DFT results

## Ir3Cd7 (space group Im-3m)
SevenNet-0 (machine-learned potential) results
volume: 21.2 A^3/atom

## rhombohedral Sb2S3 (space group R-3c), under 0.5 GPa pressure
r²SCAN results
volume: 27.2 A^3/atom
experiment: Sb2S3 (Pnma) at ambient pressure: volume = 24.30 Å³/atom (diffraction)

## orthorhombic MnGeO2 (space group Cmc2_1), (010) biaxial strain, ε = +1%
rev-vdW-DF2 results
volume: 13.7 A^3/atom

## C8O4Se2 (space group Pnnm), at 1 GPa
HSE06+D3 results
volume: 14.5 A^3/atom
experiment: C8O4Se2 (Pnnm) at ambient pressure: volume = 15.39 Å³/atom (diffraction)

## trigonal Sn3Ge2Si7 (space group P3m1), (11-20) biaxial strain, ε = -1%
r²SCAN+SOC results
volume: 23.6 A^3/atom

## trigonal Cs6OSe2 (space group P-3m1), under 0.5 GPa pressure
mBEEF results
volume: 39.5 A^3/atom

## trigonal W2HfO8 (space group P-3m1)
vdW-DF2 results
volume: 17.3 A^3/atom

## Ca2ZnNSb (space group P21/m), +0.5% biaxial strain in the (100) plane
PET-OMAD-S (machine-learned potential) results
volume: 21.4 A^3/atom